a triclinic MgAl4(010) slab (space group P-1, no. 2) (18.8 Å thick film) was studied in PBEsol, where its work function equals 4.15 eV.

Within PBE+D3(BJ), beta-InSe (space group P63/mmc) is found to have a hole mass (harmonic mean over directions) of 0.122 m_e. Experiment gives InSe (gamma-rhombohedral, R3m) a hole mass of 0.17 m_e (along c, quoted measured value from earlier work).

orthorhombic WRuO4 (space group Cmmm, no. 65) was studied in PBEsol, where its bulk modulus equals 281 GPa.

Within LDA, the (010) surface of Ti3CN2 (space group Immm) (4.2 Å film) is found to have a density of states within about 0.2 eV of the Fermi level of 0.433 states/eV per atom.